First-principles data

[r2SCAN+rVV10] cytosine monohydrate (C4H7N3O2): mean atomic volume = 8.6 A^3/atom [experiment: volume 8.77 Å³/atom (97 K, diffraction)]
[PBEsol] vanadyl molybdate in P4/n (remark: doubtful): heat of formation = -2.18 eV/atom
[SevenNet-l3i5 (machine-learned potential)] FeNi3Pt4 in I4/mmm: heat of formation = -0.17 eV/atom
[AM05] Na2TaNbO6 in Imm2: theoretical E_g = 2.08 eV
[PBEsol] MnFe8Pt2Pd in Amm2 (remark: not the ground state): theoretical E_g = 0.00 eV
[PBEsol] In4Al3P6Sb in R3m: isotropic aggregate V_S = 2.898 km/s, elastic-constant Debye temperature T_D = 331.6 K
[LDA] stannite copper manganese tin sulfide in I-42m (remark: doubtful: it includes the strain energy of another functional's geometry): heat of formation = -0.50 eV/atom
[HSE06+D3] C4O2Se4 in P2_1/c, (010) plane strained biaxially by -0.75%: mean atomic volume = 20.2 A^3/atom
[HSE06] Ba2UCrO6 in Fm-3m: net magnetic moment μ = 0.40 μ_B/atom
[rVV10] C16H11BrO in P1: heat of formation = -0.14 eV/atom
[HSE06] CaMgGe in P-62m: absorption edge at α = 10 μm⁻¹ = 1.789 eV, reflectance at 589 nm = 58.60 %, n(589 nm) = 6.088, extinction coefficient at 589 nm = 2.929, n(193 nm) = 1.010, extinction coefficient at 193 nm = 1.958
[BEEF-vdW] Mn6NiBi2 in P-62m (remark: not the ground state): DOS within ~0.2 eV of E_F = 0.889 states/eV per atom, spin polarization near the Fermi level = -48.43 %, maximum atom-resolved spin moment = 3.751 Bohr magnetons
[PBEsol] bismuth oxytelluride in I4/mmm: reflectance at 589 nm = 47.12 %, n(589 nm) = 4.948, extinction coefficient at 589 nm = 1.431, n(193 nm) = 1.304, extinction coefficient at 193 nm = 1.880
[LDA] MnIr3O8 in R-3m: DOS within ~0.4 eV of E_F = 0.696 states/eV per atom, spin polarization near the Fermi level = 1.44 %, maximum atom-resolved spin moment = 2.523 Bohr magnetons
[r2SCAN] Fe2AgS4 in Fd-3m (remark: not the ground state): mass density = 4.833 g/cm3, mean NN distance = 2.327 Å, lattice parameter a = 9.851 Å, mean bond length between the Fe site and its 6 nearest neighbours = 2.313 Å
[r2SCAN+rVV10] Ag5Pd3 in P2/m: DOS within ~0.2 eV of E_F = 0.335 states/eV per atom
[optPBE-vdW] Al5PtNi2 in I4/mmm: DOS within ~0.2 eV of E_F = 0.275 states/eV per atom
[PBEsol] Re2CrMn3 in R-3m: heat of formation = -0.14 eV/atom
[r2SCAN+D3(BJ)] C3H6O in P2_1/c, under 3 GPa pressure: lattice parameter a = 8.877 Å, b-axis lattice constant = 3.730 Å, unit-cell parameter c = 8.437 Å, mass density = 1.397 g/cm3, mean NN distance = 1.104 Å, distance from oxygen to the closest atom in its first coordination shell = 1.217 Å [experiment: C3H6O (P21/c): a = 9.464, c = 8.939 Å (3 K, neutron powder diffraction, on the paper's own axes)]
[PET-OMat-S (machine-learned potential)] HoTlSe2 in R-3m: heat of formation = -1.39 eV/atom
[r2SCAN] Ca2LaIn9 in I4/mmm: mean atomic volume = 26.2 A^3/atom
[revTPSS] ScPb2TaO6 in P4/mmm, at 16 GPa: mean atomic volume = 12.4 A^3/atom
[HSE06] NaLiV2Se3S in C2/m: theoretical E_g = 0.70 eV
[GAM] MgZrGa6 in C2/m, P4/mmm order: DOS within ~0.4 eV of E_F = 0.395 states/eV per atom